Simulation summary

crystal & space group & case & functional & remark & result & observed \\
\hline
ZrSiC$_2$ & No. 156 & - & PET-MAD-S 1.6 (machine-learned potential) & without LO-TO splitting & highest Γ-point phonon frequency 887 cm^-1 & - \\
ScBi$_2$AlO$_6$ & No. 146 & +3% biaxial strain in the (0001) plane & DFT (PBE) & - & cell length a 5.773 angstrom; calculated density 7.245 g/cm³; mean nearest-neighbour (NN) spacing 2.051 angstrom; distance from oxygen to the closest atom in its first coordination shell 1.943 angstrom; longest O bond length in the first coordination shell 2.066 angstrom & - \\
VNbC$_2$ & No. 166 & - & DFT (PBEsol) & - & calculated density 7.021 g/cm³; mean nearest-neighbour (NN) spacing 2.129 angstrom; cell length a 3.051 angstrom; c-axis length 14.77 angstrom; avg. NN distance at the V site (6 neighbors) 2.109 angstrom & - \\
CsAuBr₂Cl & Cm, monoclinic & (100) plane strained biaxially by +1% & DFT (PBEsol) & doubtful & m$_e$* 0.16 mₑ & - \\
hexagonal NiSe & - & - & DFT (PBEsol) & - & average volume per atom 14.7 Å³/atom & volume 15.51 Å³/atom (diffraction) \\
ordered GaTe$_{0.5}$Se$_{0.5}$ & - & 2D form, +4.5% uniaxial strain along a shortest lattice vector, other dimensions held & DFT (PBEsol) & doubtful & ionisation energy 5.74 eV & - \\
ordered Sn$_{0.5}$Ge$_{0.5}$O$_2$ & No. 30 & -1.5% biaxial strain in the (001) plane & PET-MAD-S 1.6+D3(BJ) (machine-learned potential) & - & average volume per atom 10.3 Å³/atom & - \\
HfCl$_3$ & No. 12 & - & DFT-LDA & - & electronic density of states at the Fermi level N(E$_F$) 0.737 states/eV per atom & - \\